the orthorhombic In3 P2 Sb1(010) surface (No. 44) (thickness t = 13.1 Å) was studied in PBE, where its average nearest-neighbor distance equals 2.618 Å, its z_max − z_min of the slab's atomic positions equals 11.41 Å and its shortest nearest-neighbor distance equals 2.570 Å. Within PBEsol, rhombohedral Pd1 Ru1 Si4 (No. 166) is found to have an a-axis lattice constant of 4.004 Å and a c lattice constant of 19.78 Å. Within PET-OMat-S (machine-learned potential), the (111) surface of vacancy-ordered double perovskite Rb2TiCl6 (Fm-3m) (5.9 Å film) is found to have an E_surf of 0.05 J m⁻². W (Im-3m) was studied in LDA, where its compression modulus equals 336 GPa. When it is measured, the bulk modulus is 308 GPa (bcc, earlier compression experiment). hexagonal C2 Nb1 V1 (No. 187) was studied in PBEsol, where its DOS within ~0.4 eV of E_F equals 0.791 states/eV per atom, its spin polarisation near the Fermi level equals 1.42 % and its maximum local spin moment equals 0.237 μ_B. hcp Ca (No. 194) was studied in LDA, where its volume equals 37.7 Å³ per atom. Measurements on Ca (Fm-3m) find a volume of 43.34 Å³/atom (diffraction). Within PBE+D3(BJ), trigonal Hf3 S1 Se5 (No. 157) is found to have a compression modulus of 36 GPa. Within PBE, the Li_i (q = 0) defect in rhombohedral Ag2 Hf1 S6 W1 (No. 146) (calculated in a cell of 30 atoms) (remark: doubtful) is found to have a net spin magnetisation per cell of 0.364 μ_B and a maximum local spin moment of 0.110 μ_B. In (I4/mmm) was studied in PBE, where its DOS within ~0.4 eV of E_F equals 0.478 states/eV per atom. The (001) surface of SiGe (C2/c) (4.8 Å film, hydrogen-capped) was studied in r2SCAN+rVV10, where its valence band maximum below the vacuum level equals 5.08 eV. The (11-20) surface of PbHCl (P63/mmc) (7.8 Å film) was studied in PBEsol, where its CBM depth below vacuum equals 3.53 eV. the monoclinic Al1 Ga1 Li2 O4(010) surface (No. 12) (thickness t = 4.3 Å) was studied in PBE, where its CBM depth below vacuum equals 3.42 eV. Within PBE, the S_N defect (site 3 of 4) in trigonal ordered W0.5Mo0.5N (No. 156) (1-in-16 replacement) (remark: doubtful: it includes the strain energy of another functional's geometry) is found to have an energy of substitution of 1.86 eV. Within PBEsol, the hexagonal-diamond Ge(0001) surface (13.4 Å layer with hydrogen surface passivation) (remark: doubtful: the gap is so narrow that the bands may be crossed or inverted) is found to have a computed smallest direct gap of 0.025 eV. Within PBEsol, the Nb_Zr defect in cubic Ni4 Zn1 Zr1 (No. 216) (1-in-4 replacement) is found to have an energy of substitution of 1.20 eV. Within PBEsol, rhombohedral N1 Sr2 (No. 166) is found to have a volume of 28.6 Å³ per atom. Within PBE, Zn substituting for Ga in La2GaAlO6 (R-3) (1 in 4) is found to have an a-axis lattice constant of 5.527 Å, a c lattice constant of 13.32 Å, an average distance from the dopant site to its 6 nearest neighbors of 2.070 Å and a per-atom volume change ΔV/V_0 of 0.738 %. trigonal Mo4 S2 Se3 Te3 (No. 156) was studied in r2SCAN+rVV10, where its a-axis lattice constant equals 3.356 Å and its c lattice constant equals 26.72 Å. O substituting for N (3-fold site) in GaB2N3 (Imm2) (1 in 15) was studied in rSCAN (remark: doubtful: it includes the strain energy of another functional's geometry), where its energy of substitution equals 0.69 eV. hexagonal Hf1 O9 Si3 Sr1 (No. 188) was studied in LAK (remark: doubtful: it includes the strain energy of another functional's geometry), where its heat of formation equals -3.38 eV atom⁻¹. The (001) surface of diamond cubic Si (Fd-3m) (9.5 Å film, hydrogen-capped) was studied in PBE, where its computed bandgap equals 1.36 eV. When bulk Si (adamantine, Fd-3m) is measured, the band gap is 1.12 eV (300 K). Within PBEsol, cubic Al1 Co1 Cu1 (No. 216) is found to have an a-axis lattice constant of 5.474 Å, a D_calc of 6.051 g/cc, an average nearest-neighbor distance of 2.370 Å and a shortest nearest-neighbor distance of 2.370 Å. Within PBE, the (11-20) surface of SiPb (P63mc) (8.8 Å film) is found to have an E_surf of 0.53 J m⁻². Li3AsO4 (Pmn21) was studied in PBE, where its heat of formation equals -1.95 eV atom⁻¹. Experimentally, Li3AsO4 (Pmn21) has a formation enthalpy of -1702 kJ/mol (298 K, Barin's thermochemical tables). tetragonal Mn2As (No. 129) was studied in PBE, where its volume equals 13.8 Å³ per atom. As measured, it has a volume of 14.86 Å³/atom (diffraction). Within optB88-vdW, B2 FeRh is found to have a net spin moment of 2.11 μB/atom. Measurements on FeRh (Pm-3m) find a saturation moment per atom of 1.85 μB (CsCl-type, polycrystal, 52.0 at.% Rh; high-temperature ferromagnetic phase, extrapolated to 0 K, magnetization). Within PBE, the monoclinic Ag1 Al3(100) surface (No. 12) (thickness t = 9.6 Å) (remark: doubtful: the k-mesh, or the interpolation on it, may be too coarse) is found to have a DOS within ~0.2 eV of E_F of 0.348 states/eV per atom. An ultrathin sheet of rhombohedral S1 Se1 W1 (No. 160) (2-layer) was studied in PBE+D3(BJ), where its average nearest-neighbor distance equals 2.454 Å, its thickness between the outermost atoms equals 9.518 Å and its mean interlayer spacing ⟨d⟩ equals 6.258 Å. Within PBEsol, rhombohedral ordered Ge0.2Si0.8 (No. 160) is found to have an a-axis lattice constant of 3.880 Å and a c lattice constant of 47.49 Å. the rhombohedral ordered Sc0.5In0.5N(10-10) surface (No. 166) (thickness t = 3.8 Å) was studied in PBEsol, where its average nearest-neighbor distance equals 2.126 Å, its z_max − z_min of the slab's atomic positions equals 2.382 Å and its shortest nearest-neighbor distance equals 2.056 Å. Within PW91, the (111) surface of Cu (Fm-3m) (4.1 Å film) is found to have a DOS within ~0.2 eV of E_F of 0.351 states/eV per atom. Within PBEsol, B substituting for Co in B2 CoFe (Pm-3m) (1 in 16) (remark: doubtful) is found to have an energy of substitution of 1.05 eV.